Crystal	Space group	Case	Method	Cell volume per atom [A^3/atom]	experiment
InB₅N₃As₃	Cm, monoclinic	-	GFN1-xTB (tight binding)	11.8	-
SnAsBr	P3m1, trigonal	-	DFT-LDA	26.3	-
GeSi5	P3m1	-2% biaxial strain in the (0001) plane	PET-OMAD-S (machine-learned potential)	19.8	-
Ba-Pt-Pb compound BaPtPb	P-6m2, hexagonal	-	DFT (PBE)	31.3	-
PbGe₃Se₄	Cm, monoclinic	-	DFT (PBE)	25.6	-
VW₃Ge₄Si₄	Imm2, orthorhombic	-	DFT (PBE)	14.3	-
Ag-Cu-Sn compound AgCuSn₈	C222, orthorhombic	-	MACE-MPA-0 (machine-learned potential)	25.5	-
HfCoNiSi2	I-4m2	+3% uniaxial strain along [001]	MACE-MPA-0 (machine-learned potential)	13.7	-
A15 Ta₃Au	-	(110) biaxial strain, ε = +3%	SevenNet-0 (machine-learned potential)	18.4	unstrained Ta3Au (Pm-3n): volume = 17.78 Å³/atom (diffraction)
tin oxide SnO₂	Fd-3m, cubic	-	DFT (PBEsol)	28.8	SnO2 (P42/mnm): volume = 11.91 Å³/atom (diffraction)
lithium bismuth oxide LiBiO₂	R-3m, rhombohedral	-	DFT (PBEsol)	13.3	LiBiO2 (Ibam): volume = 14.51 Å³/atom (diffraction)
barium titanium tin oxide Ba₂TiSnO₆	Fm-3m, cubic	P = 8 GPa	optB88-vdW	13.2	-
Fe-Co-Pt-Ni compound FeCoPtNi	Pmmm, orthorhombic	+0.75% uniaxial deformation along [010]	MACE-MPA-0 (machine-learned potential)	12.6	-
TaSi	Cmmm	-	PET-OMat-S (machine-learned potential)	15.9	-
ordered Sn₀.₁₂₅Si₀.₈₇₅	Amm2, orthorhombic	-	CHGNet 0.3.0 (machine-learned potential)	22.2	-
TaN	I41md	-2% biaxial strain in the (001) plane	DFT (r2SCAN)	10.5	unstrained TaN (P6/mmm): volume = 11.31 Å³/atom (diffraction)